Simulation summary

Task: estimate the r2SCAN+SOC result for V3WRu2 (Cmmm).
Answer: density of states within about 0.4 eV of the Fermi energy 0.913 states/eV per atom

Q: What does HSE12 give for a 2D form of HfS2Br2 (C2/m) (1L nanosheet)?
A: The theoretical minimum vertical band gap is 3.120 eV.

In experiments on undoped InGaS3 (P61), the band gap is 2.73 eV (imaging spectroscopic ellipsometry).
Task: estimate the HSE06 result for a Pb substitutional on In in InGaS3 (P61) (1/6 substitution).
Answer: theoretical largest gap near EF 1.985 eV and theoretical HOMO-LUMO gap 0.000 eV

Q: What does HSE12s give for FePt2Mn (Cmmm)?
A: The theoretical band gap is 0.00 eV.

Task: estimate the HSE06 result for a neutral vacant Zn site in Ca3Ag2Zn2P4 (P-3m1) (supercell size: 33 atoms, reference: pure elements) (remark: doubtful: it includes the strain energy of another functional's geometry).
Answer: E_form 1.87 eV

When undoped MgBi2O6 (trirutile, P42/mnm) is measured, the band gap is 1.66 eV (powder, UV-Vis diffuse reflectance).
Q: What does HSE06 give for Nb substituting for Bi in MgBi2O6 (P42/mnm) (1 in 8)?
A: The theoretical largest gap near EF is 1.386 eV and the theoretical HOMO-LUMO gap is 1.386 eV.

Q: What does r2SCAN+rVV10 give for an Y substitutional on Sr (12-fold site) in Sr3Zn2Sn2 (C2/m) (1/15 substitution)?
A: The substitutional energy is 0.08 eV.

Task: estimate the rev-vdW-DF2 result for Ti5NbAl2C4 (P3m1).
Answer: density of states within about 0.4 eV of the Fermi energy 0.346 states/eV per atom

Q: What does AM05 give for neutral antisite Nb on the K sublattice in orthorhombic KNbO3 (periodic cell with 30 atoms) (remark: doubtful)?
A: The net spin magnetic moment per cell is 0.337 μ_B and the highest spin moment of any atom is 0.258 μ_B.

Task: estimate the HISS result for a film, in (11-20) orientation, of Y2PtAs2 (~8 Å thick, indexed on the ordered crystal's axes, outermost Pt replaced by Ni).
Answer: E_vac − E_VBM 3.79 eV

Task: estimate the PET-OMat-S (machine-learned potential) result for Li6P2Te3Se5 (P1).
Answer: ΔEf -0.67 eV atom⁻¹

Task: estimate the LDA result for a neutral Se vacancy (site 1 of 6) in Cd5ZnSe6 (P3m1) (36-atom cell, from the pure elements) (remark: doubtful: it includes the strain energy of another functional's geometry).
Answer: E_form 3.39 eV

Task: estimate the r²SCAN result for a film, in (110) orientation, of NbVMn2 (thickness of about 10 Å, with substitution of the outermost Mn by Re).
Answer: work function φ 4.92 eV

Task: estimate the r²SCAN result for a Sn substitutional on Ti in AlB2-type TiB2 (P6/mmm) (1/8 substitution).
Answer: density of states within about 0.4 eV of the Fermi energy 0.172 states/eV per atom

Q: What does PBEsol+DMFT give for an Al substitutional on Mn in MnCo2Ge (Fm-3m) (doped with 12.5% aluminum)?
A: The largest long-lived d-shell local moment in the paramagnetic state is 3.405 μ_B and the max. instantaneous d moment is 3.587 μ_B.

Q: What does PBEsol give for the (110) TaCuZn2 surface (P4/mmm) (7.9 Å thin film)?
A: The specific surface energy is 1.96 J/m2.

Task: estimate the MACE-MPA-0 (machine-learned potential) result for Cs2Rb2Cd4Sb3As (I4mm).
Answer: mean atomic volume 36.3 Å³/atom

Q: What does SG4 give for the (110) Co4NiAl5 surface (P4/mmm) (8.0 Å thin film)?
A: The work function φ is 4.82 eV.

Q: What does PBE0 give for BaMg2FeH8 (P-3m1)?
A: The theoretical largest gap near EF is 4.287 eV and the theoretical HOMO-LUMO gap is 4.287 eV.

Task: estimate the HISS result for the (100) Cs2HgSnTe4 surface (I-42m) (9.0 Å thin film).
Answer: theoretical band gap 2.29 eV

Measurements on MgGeN2 (Pna21) find a band gap of 4.28 eV (film, optical transmittance).
Task: estimate the DD-r2SCANH result for wurtzite-derived MgGeN2.
Answer: theoretical largest gap near EF 4.786 eV and theoretical HOMO-LUMO gap 4.786 eV

Task: estimate the r2SCAN+SOC result for the (100) LaPdZnGe2 surface (I-4m2) (8.4 Å thin film).
Answer: theoretical band gap 0.00 eV

Q: What does SG4 give for a neutral vacant Ag site in Mg4PdAg2Sn (R-3m) (periodic cell with 32 atoms)?
A: The density of states within about 0.4 eV of the Fermi energy is 0.301 states/eV per atom.

Q: What does PBEsol give for the (010) surface of La2ZnIrO6 (P21/c) (11.5 Å film) (remark: doubtful: two programs disagree under PBEsol)?
A: The net spin moment is 0.10 μB/atom.

Task: estimate the r2SCAN+D3(BJ) result for a 2D form of ThNAt (P4/nmm) (2-layer-thick film).
Answer: theoretical band gap 3.01 eV

Q: What does PBEsol give for a neutral vacant Ag site in MgY2Ag (Fm-3m) (periodic cell with 32 atoms)?
A: The density of states within about 0.4 eV of the Fermi energy is 1.101 states/eV per atom.

Q: What does r2SCAN+D3(BJ)-ATM give for the (110) surface of SrZnSn2 (P21/m) (9.8 Å film) (remark: doubtful: it includes the strain energy of another functional's geometry)?
A: The specific surface energy is 0.67 J/m2.

Task: estimate the r²SCAN result for the (110) CaMoO4 surface (I41/amd) (10.4 Å thin film).
Answer: specific surface energy 0.58 J/m2

Q: What does LDA give for the (010) KAuSe surface (Cmcm) (12.2 Å thin film)?
A: The theoretical minimum vertical band gap is 1.831 eV.

Task: estimate the HSE06 result for a neutral Br vacancy in CuFeCl3Br (P1) (24-atom cell) (remark: doubtful).
Answer: theoretical largest gap near EF 1.138 eV

Q: What does optB88-vdW give for the (100) BaGa2Ge2 surface (Cmcm) (8.8 Å thin film) (remark: doubtful)?
A: The work function φ is 3.51 eV.

Q: What does HSE06 give for ordered Sr1.5Ca1.5Sn5 (C2)?
A: The mean atomic volume is 30.2 Å³/atom.